r²SCAN gives tetragonal Mg2 S1 Se1 (P-4m2) a volumetric mass density of 2.71 g/cm³, an energy relative to competing phases of 26 meV atom⁻¹ and an energy of cohesion of 3.77 eV/atom.
r2SCAN+rVV10 predicts that tetragonal Cl4 Cs2 I2 Pd1 (I4/mmm) has a volumetric mass density of 4.43 g/cm³, an energy relative to competing phases of -27 meV atom⁻¹ and an energy of cohesion of 2.94 eV/atom.
perturbation theory (r2SCAN) predicts that tetragonal Cu2 Hg1 Te4 Ti1 (P-42m) (temperature: 600, bands: hse06, carriers: holes, doping: 19) has a high-frequency dielectric constant used as input to AMSET of 9.2.
Boltzmann equation in r2SCAN+rVV10 predicts that triclinic Au1 In3 Te5 (P1) has an off-diagonal share of the lattice thermal conductivity at 300 K from r2SCAN Boltzmann transport of 19.14 %, a ratio of maximum to minimum directional lattice thermal conductivity at 300 K from the Boltzmann transport equation with the r2SCAN functional of 1.44, a κ_lat along the lowest-conductivity axis (T = 300 K, BTE, r²SCAN) of 0.36 W/m-K, a mean relative phonon linewidth at 300 K (BTE, r2SCAN) of 5.94 % and an average lattice thermal conductivity at 300 K (r2SCAN+rVV10) of 0.45 W/m-K.
r2SCAN+U gives monoclinic Nd3 Ni2 O9 Ta1 (P21/c) (remark: 4f moments left out) a max. atomic moment of 1.68 Bohr magnetons and an energy advantage of parallel spin alignment over the best alternative arrangement of -45 meV per magnetic atom.
r2SCAN, for one domain at 0 K gives 4H-silicon carbide (P63mc) a magnitude of the longitudinal piezoelectric coefficient d_33 along c of 0.2 pC/N.
HSE06 predicts that As2SO8 (Cc) has a calculated minimum direct band gap of 3.68 eV.
HSE06 gives trigonal boron trioxide (B2O3) (P3121) a calculated minimum direct band gap of 8.28 eV.
Boltzmann equation in PET-MAD, on a structure that the potential relaxed and DFT didn't gives K4CaC3N6 (Im-3m) (temperature: 300) a mean relative phonon linewidth at 300 K (BTE, machine-learning potential) of 13.10 %.
HSE06 gives tetragonal C16 Ge1 Si15 (P-42m) a calculated energy gap including spin-orbit interaction of 2.25 eV, a volumetric mass density of 3.43 g/cm³ and an energy relative to competing phases of 27 meV atom⁻¹.
r²SCAN gives the (103) surface of ZnGa2GeP4 (I-42m) a surface energy γ of 0.98 J/m^2.
PBEsol gives the (10-11) facet of hexagonal As3 B1 Nb4 (P63/mmc) a surface energy γ of 2.40 J/m^2.
rev-vdW-DF2 gives rhombohedral Pt2 Se3 (R-3m) a net magnetic moment μ of 0.00 μB per atom.
r²SCAN predicts that orthorhombic O3 Rb2 Sn2 (Pmmn) has a mean atomic volume of 23.3 Å3/atom. As measured, O3 Rb2 Sn2 (R-3m) has a volume of 23.07 Å³/atom (diffraction).
r²SCAN gives FeCu3Al6 (P-3m1) a formation energy of -0.25 eV/atom.
r²SCAN gives monoclinic Ca5 P8 (C2/m) a mean atomic volume of 22.5 Å3/atom.
r²SCAN gives the (10-1) facet of monoclinic Ge3 P5 (Cm) (remark: may be polar) a surface energy γ of 0.23 J/m^2.
HSE06 gives tetragonal Ge4 Mg3 Pb4 S16 Tl2 (I-42d) a calculated E_g of 3.06 eV.
r²SCAN predicts that orthorhombic Ca2 O1 Si1 Y1 (Pnma) has a calculated E_g of 0.00 eV.
phonons at Γ and the response to a field (r2SCAN) gives cubic Hf1 Ru2 Si1 (Fm-3m) (temperature: 600, bands: hse06, carriers: holes, doping: 19) a zero-frequency dielectric constant ε(0) given to AMSET of 53.6 and an effective PO phonon energy ħω_PO of 37 meV.
r2SCAN+D4 predicts that monoclinic As1 Bi1 O3 (P21/c) has a formation energy of -1.39 eV/atom.
r²SCAN predicts that orthorhombic B6 Ti4 Zn1 (Cmmm) has a net magnetic moment μ of 0.00 μB per atom.
an optimally tuned hybrid predicts that 2H-aluminum phosphide has a calculated E_g of 2.97 eV. In the lab, AlP (F-43m) shows a band gap of 2.52 eV.
r²SCAN predicts that monoclinic Be1 O5 Si1 Sn1 (P21/m) has a net magnetic moment μ of 0.00 μB per atom.